DFT results

Formula, Space group, System, Theory, Result, experiment
MgGeN2, P3m1, +1.5% uniaxial strain along [0001], DFT (PBEsol), strain-induced change in total energy 2.042 meV atom⁻¹; tension-positive uniaxial stress 3.783 GPa, -
matlockite (ClFPb), -, -, CHGNet 0.3.0 (machine-learned potential), volume per atom 21.0 Å3/atom, volume = 20.31 Å³/atom (diffraction)